DFT results

* V11Mo (Immm), +1.5% uniaxial strain along [010]: SevenNet-l3i5 (machine-learned potential) volume 13.7 Å³/atom
* LuCoGa5 (P4/mmm), +0.8% uniaxial strain along [110]: GGA-PBEsol volume 16.3 Å³/atom
* BaAu2AlSn (P4/nmm): GGA-PBEsol volume 23.9 Å³/atom
* Sr2LaWO6 (C2/m), -1% biaxial strain in the (001) plane: GGA-PBEsol volume 14.6 Å³/atom
* Ba6Ni5O15 (R32), -1% biaxial strain in the (10-10) plane: GGA-PBEsol volume 13.4 Å³/atom
* IrAl3 (P63/mmc): DFT-LDA volume 15.0 Å³/atom
* Sc2Nb2Fe2SiGe3 (Cm), -1.5% biaxial strain in the (100) plane: r²SCAN volume 15.5 Å³/atom
* Hg2Cd3O5 (R3m): PET-MAD-S 1.6 (machine-learned potential) volume 16.8 Å³/atom
* NbI5 (P-1), at 6 GPa: PET-OMat-S+D3(BJ) (machine-learned potential) volume 30.0 Å³/atom; vs experiment: NbI5 (P-1) at ambient pressure: volume 37.95 Å³/atom (diffraction)
* Al3Mo2Cu (P4/mmm): PET-OMAD-S (machine-learned potential) volume 14.6 Å³/atom
* Ti6CoPt (I4/mmm), +1% biaxial strain in the (001) plane: r²SCAN volume 15.7 Å³/atom
* NbRu5Al4 (P4/mmm): TM volume 13.8 Å³/atom
* LiZrIrSn (P42/mmc): GGA-PBEsol volume 16.9 Å³/atom
* Sr2Cu2O5 (Pbam), -2% uniaxial strain along [001]: r²SCAN+D3(BJ) volume 12.0 Å³/atom
* CH4N2Se (Pmc21), at 1 GPa: HSE06+D3 volume 11.1 Å³/atom
* Mo3ReS6Te2 (Cm), at 2 GPa: r²SCAN+D3(BJ) volume 19.0 Å³/atom